PET-OMat-S (machine-learned potential) run on CaTiIrAl [P4/nmm], biaxial ε_∥ = -0.5%, (110) plane finished: average volume per atom = 17 A^3/atom
GGA-PBEsol run on Hf3Sb4 [I4/mmm] finished: average volume per atom = 22 A^3/atom
TASK run on PbMg2Cl6 [P-31m] (remark: doubtful) finished: hole conductivity effective mass (directional harmonic mean) = 1.129 m_e
rev-vdW-DF2 run on vanadium(V) oxide (V2O5) [P-1] finished: calculated bandgap energy = 1.7 eV [expt.: V2O5 (orthorhombic alpha-V2O5, Pmmn): optical gap 2.47 eV (powder, UV-Vis absorption)]
MACE-MPA-0 (machine-learned potential) run on U2BiN2 [I4/mmm], +1.6% biaxial strain in the (001) plane finished: E_strain = 5.458 meV/atom, average in-plane stress (σ_xx + σ_yy)/2 (tensile > 0) = 2.808 GPa
GAM run on Ba2AlBi5 [I4mm] finished: calculated bandgap energy = 0.0 eV
SevenNet-l3i5 (machine-learned potential) run on TaNbCN [C2] finished: shear sound speed (polycrystalline) = 3.120 km s⁻¹, θ_D^el = 465.7 K
r²SCAN-L run on YPd2Al [P63/mmc], ε_biax = +2% in the (0001) plane, all other strains zero finished: density of states within about 0.2 eV of the Fermi energy = 0.583 states/eV per atom, E_strain = 11.05 meV/atom, average in-plane stress (σ_xx + σ_yy)/2 (tensile > 0) = 4.708 GPa
PET-OMat-S (machine-learned potential) run on Cu2InBi2 [P21/m] (remark: without LO-TO splitting) finished: top zone-centre optical mode = 164 cm-1
GGA-PBEsol run on CuNb13O33 [C2/m], biaxial ε_∥ = +3%, (100) plane finished: calculated minimum direct energy gap = 1.093 eV
PBEsol+U run on KNaMnCl6 [C2], spin spiral, turn angle 120° (remark: doubtful) finished: E − E(FM start) = -0.184 meV per Mn atom
r²SCAN run on CsRbK2Sr4Bi4 [I4mm], biaxial ε_∥ = -0.8%, (001) plane finished: absorption edge at α = 10 μm⁻¹ = 2.066 eV, R at 589 nm = 29.32 %, refractive index at 589 nm = 3.277, extinction coefficient k at 589 nm = 0.505, refractive index at 193 nm = 1.047, extinction coefficient k at 193 nm = 1.167
rMS-RPBEl run on Fe4N3 [I4/mmm], ferromagnetic (110) planes stacked antiferromagnetically (remark: doubtful: the run may have ended in a false, metastable or unconverged electronic or spin state) finished: density of states within about 0.4 eV of the Fermi energy = 0.822 states/eV per atom, spin polarisation in the vicinity of the Fermi level = -14.61 %, largest atomic spin magnetic moment = 2.110 μB
MS0 run on MoCo2Ti [I4/mmm], at p = 10 GPa finished: density of states within about 0.2 eV of the Fermi energy = 1.058 states/eV per atom, Fermi velocity averaged over the Fermi surface = 3.520 10⁵ m/s
r²SCAN run on W4Cr3 [R-3m] finished: formation energy = 0.2 eV per atom
HSE run on Zr4TaGe3 [I4/mcm] finished: calculated bandgap energy = 0.0 eV
GGA-PBEsol run on Ti3Ga [Cmcm] finished: average volume per atom = 16 A^3/atom [expt.: Ti3Ga (P63/mmc): volume 16.54 Å³/atom (diffraction)]
MACE-MPA-0 (machine-learned potential) run on TaCu [Pm-3m] finished: average volume per atom = 15 A^3/atom
TASK run on Fe7Pt2Ni5 [P4/mmm] finished: density of states within about 0.4 eV of the Fermi energy = 0.652 states/eV per atom, spin polarisation in the vicinity of the Fermi level = -57.37 %, largest atomic spin magnetic moment = 3.153 μB
vdW-DF-C09 run on Ta4CoNi3Si4 [Pmm2] (remark: doubtful: it includes the strain energy of another functional's geometry) finished: formation energy = -0.3 eV per atom
GGA-PBEsol run on SrMg2P2O8 [R-3], keeping the SrMg2As2O8 lattice (remark: doubtful) finished: hole conductivity effective mass (directional harmonic mean) = 2.731 m_e
HSE run on Sr2RuFeO6 [C2/m], ε_[100] = +0.5%, uniaxial finished: mean strain normal to the load axis = -0.132 %
rev-vdW-DF2 run on Sn5Se7 [P-3m1], on the lattice of Sn5Te7 finished: density of states within about 0.4 eV of the Fermi energy = 0.475 states/eV per atom
vdW-DF2 run on BeHg3S4 [I-42m] finished: average volume per atom = 25 A^3/atom
HSE run on RhNiAl2 [Fm-3m] finished: formation energy = -1.0 eV per atom
DFT-LDA run on MnBAsO [Pmc21] finished: net magnetic moment μ = 0.0 μ_B/atom
DFT-LDA run on K2CdCl4 [C2/m] (remark: doubtful) finished: hole conductivity effective mass (directional harmonic mean) = 1.248 m_e
DFT-LDA run on sulphur (S) [C2/c] finished: calculated bandgap energy = 1.7 eV [expt.: S (Fddd): band gap 2.6 eV (300 K)]
HSE run on FeCo3Si2 [C2/m], C2/m ordering, 41% unlike pairs finished: density of states within about 0.4 eV of the Fermi energy = 0.247 states/eV per atom, spin polarisation in the vicinity of the Fermi level = -1.30 %, largest atomic spin magnetic moment = 2.201 μB
MEAM (force field) run on MnFe [Cmmm], biaxial ε_∥ = -2.4%, (010) plane finished: E_strain = 6.537 meV/atom, average in-plane stress (σ_xx + σ_yy)/2 (tensile > 0) = -3.873 GPa
PBEsol+SOC run on CoPd7Si2 [I4/mmm] (remark: doubtful) finished: density of states within about 0.2 eV of the Fermi energy = 0.676 states/eV per atom
HSE run on BaCaPb [Pnma], -0.5% biaxial strain in the (100) plane finished: calculated bandgap energy = 0.6 eV